Simulation summary

In2Ce2Ba4O11 (Pm) by r²SCANh => electronic permittivity 4.23, lowest optical vibration at Γ 34 cm⁻¹, highest vibration at Γ, with the longitudinal shift 715 cm⁻¹
AlSm3O6 (Cmc21) by r2SCAN => electronic permittivity 3.82, lowest optical vibration at Γ 74 cm⁻¹, highest vibration at Γ, with the longitudinal shift 779 cm⁻¹, mean frequency of the polar vibrations 227 cm⁻¹
Ruddlesden–Popper Ti2Sr3O7 by r²SCANh => electronic permittivity 4.61, lowest optical vibration at Γ 87 cm⁻¹, highest vibration at Γ, with the longitudinal shift 754 cm⁻¹ [expt.: electronic permittivity = 4.7 (powder, infrared reflectivity fit)]
CuCsO (Cmcm) by r2SCAN => electronic permittivity 3.81, lowest optical vibration at Γ 38 cm⁻¹, highest vibration at Γ, with the longitudinal shift 646 cm⁻¹, lowest polar vibration 38 cm⁻¹, static birefringence 1.687
NbInO3 (R-3) by HSE06 => electronic permittivity 4.57, lowest optical vibration at Γ 50 cm⁻¹, highest vibration at Γ, with the longitudinal shift 799 cm⁻¹
Rb2Zn2O3 (C2/m) by r2SCAN => electronic permittivity 3.51, lowest optical vibration at Γ 72 cm⁻¹, highest vibration at Γ, with the longitudinal shift 697 cm⁻¹, lowest polar vibration 76 cm⁻¹, static birefringence 0.873
CdLi2GeS4 (Pmn21) by r²SCANh => electronic permittivity 4.39, lowest optical vibration at Γ 49 cm⁻¹, highest vibration at Γ, with the longitudinal shift 444 cm⁻¹
Zn2GeS4 (I-42m) by HSEsol => electronic permittivity 5.28, lowest optical vibration at Γ 105 cm⁻¹, highest vibration at Γ, with the longitudinal shift 429 cm⁻¹
Be2Si2AsP3 (C2) by r²SCANh => electronic permittivity 8.53, lowest optical vibration at Γ 171 cm⁻¹, highest vibration at Γ, with the longitudinal shift 613 cm⁻¹
SnTb2Se4 (P2/m) by HSE06 => electronic permittivity 7.76, lowest optical vibration at Γ 40 cm⁻¹, highest vibration at Γ, with the longitudinal shift 207 cm⁻¹
orthorhombic SiAs2 by r2SCAN => electronic permittivity 10.25
Li3V4O12 (P1) by HSE06, on the structure from r²SCAN => electronic permittivity 5.17
BeCd3S4 (I-42m) by r2SCAN => electronic permittivity 5.43, lowest optical vibration at Γ 63 cm⁻¹, highest vibration at Γ, with the longitudinal shift 518 cm⁻¹, mean frequency of the polar vibrations 201 cm⁻¹
WFe2O6 (P42/mnm) by HSE06, on the structure from r²SCAN+U => electronic permittivity 6.09
WGd6O12 (R-3) by HSE06 => electronic permittivity 4.12, lowest optical vibration at Γ 83 cm⁻¹, highest vibration at Γ, with the longitudinal shift 803 cm⁻¹, mean frequency of the polar vibrations 152 cm⁻¹, largest principal refractive index 2.05
Mo2CuO7 (P2/c) by HSE06, on the structure from r²SCAN+U => electronic permittivity 3.61
Ca3ZnO4 (P4/mmm) by r²SCANh => electronic permittivity 3.72, lowest optical vibration at Γ -172 cm⁻¹, highest vibration at Γ, with the longitudinal shift 677 cm⁻¹
Cs3Tl(SO4)2 (P-3m1) by r2SCAN => electronic permittivity 2.69, highest vibration at Γ, with the longitudinal shift 1208 cm⁻¹
cubic La2O3 (Ia-3) by HSE06 => electronic permittivity 3.72, lowest optical vibration at Γ 79 cm⁻¹, highest vibration at Γ, with the longitudinal shift 548 cm⁻¹ [expt.: La2O3 (P-3m1): electronic permittivity = 4 (from refractive index squared)]
W2La2O9 (P21/c) by r2SCAN => electronic permittivity 4.70, lowest optical vibration at Γ 53 cm⁻¹, highest vibration at Γ, with the longitudinal shift 889 cm⁻¹, static birefringence 2.34, lowest polar vibration 70 cm⁻¹
V2Mg2CuO8 (P21/c) by HSE06, on the structure from r²SCAN => electronic permittivity 3.87
LaPbCsF6 (I4mm) by PBE0 => electronic permittivity 2.45, lowest optical vibration at Γ 45 cm⁻¹, highest vibration at Γ, with the longitudinal shift 376 cm⁻¹
Mg2BaS3 (Immm) by r2SCAN => electronic permittivity 4.64
Mg2ZrO4 (C2/m) by r²SCANh => electronic permittivity 3.17, lowest optical vibration at Γ 160 cm⁻¹, highest vibration at Γ, with the longitudinal shift 761 cm⁻¹